DFT results

Crystal  Symmetry  Case  experiment  Theory  Remark  Result
Sr2FeBiO6  Fm-3m  -  -  RPBE  not the ground state  net spin moment 0.30 μ_B/atom
Re3Fe3Ni2  Amm2  -  -  PBEsol  -  heat of formation 0.01 eV per atom
HfSi2O6  C2  -  -  PBE  doubtful  harmonic mean of the directional hole effective masses 3.810 m0
Ca3ScNiO6  R-3c  -  -  PBE+U  -  maximum local spin moment 1.410 μB
HfO2  P42/nmc  +1% biaxial strain in the (001) plane  unstrained HfO2 (phase not stated): density = 10.2 g/cm³  PBE  -  lattice parameter a 3.625 angstrom; lattice parameter c 5.209 angstrom; ρ 10.21 g/cm^3; mean distance to the closest neighbouring atom 2.073 angstrom; minimum first-shell distance around O 2.073 angstrom; longest O–X distance (X = first-shell neighbor) 2.073 angstrom
Mn3Co3Al2N2  Pmmm  -  -  MACE-MPA-0 (machine-learned potential)  -  volume per atom 10.7 Å³ per atom
IrSi2  Fm-3m  uniaxially strained by +2.4% along [001]  -  r2SCAN  -  ρ 8.997 g/cm^3; mean distance to the closest neighbouring atom 2.461 angstrom; minimum first-shell distance around Si 2.461 angstrom; longest Si–X distance (X = first-shell neighbor) 2.461 angstrom; mean strain normal to the load axis -1.133 %
Ti4Hf2CN  P-3m1  on the lattice of Ti4V2CN  -  LDA  -  calculated energy band gap 0.00 eV
FePS3  C2/m  under biaxial strain of +2.25% in the (001) plane  -  rVV10  -  net spin moment 0.80 μ_B/atom
GeScInSe4  I-4m2  -  -  PBEsol  -  volume per atom 23.5 Å³ per atom
CuAu-ordered Ga2PAs  -  -  Ga2PAs (alloy, F-43m): band gap = 2.0 eV (300 K)  B3PW91  -  calculated energy band gap 1.88 eV
rock-salt AlN  -  at 1.5 GPa  -  r2SCAN  -  harmonic mean of the directional hole effective masses 0.577 m0
Sr2SbNbO6  P4/mmm  -  -  SevenNet-0 (machine-learned potential)  -  volume per atom 14.6 Å³ per atom
W2MoN3  Imm2  under biaxial strain of +1.2% in the (001) plane  -  PBEsol  -  volume per atom 10.2 Å³ per atom
Mg2GeSiO6  Cc  -  -  SevenNet-l3i5 (machine-learned potential)  -  lowest zone-centre optic mode frequency (negative when imaginary) 94.70 1/cm
IrCo2RuSi4  Pm  -  -  PBEsol  -  density of states N(E) averaged over approximately E_F ± 0.2 eV 0.370 states/eV per atom
In3AlO6  R3  -  -  PBEsol  -  ρ 6.710 g/cm^3; mean distance to the closest neighbouring atom 1.996 angstrom; lattice parameter a 5.337 angstrom; lattice parameter c 14.07 angstrom; ⟨d_NN⟩ (In site, 6-fold coordination) 2.194 angstrom
beta-Cu2P2O7  -  -  -  vdW-DF  -  maximum local spin moment 0.560 μB
In2GaAlN4  Pm  -  -  PBEsol  -  harmonic mean of the directional hole effective masses 0.289 m0
PtCuAl  P3m1  -  -  PBE  -  volume per atom 14.4 Å³ per atom
Ge5Si9  R3m  under biaxial strain of -1.5% in the (0001) plane  -  MACE-MPA-0 (machine-learned potential)  -  volume per atom 20.9 Å³ per atom
AgCoPdSn  Pm  -  -  PET-OMat-S (machine-learned potential)  -  lowest zone-centre optic mode frequency (negative when imaginary) 70.47 1/cm
MoPt9  P-6m2  -  -  r2SCAN+SOC  doubtful: it includes the strain energy of another functional's geometry  heat of formation -0.02 eV per atom
AlB2N3  Cm  -  -  rev-vdW-DF2  -  lattice parameter a 4.639 angstrom; cell length b 7.941 angstrom; lattice parameter c 3.192 angstrom; ρ 2.794 g/cm^3; mean distance to the closest neighbouring atom 1.521 angstrom; cell angle beta (conventional cell) 113.7 degrees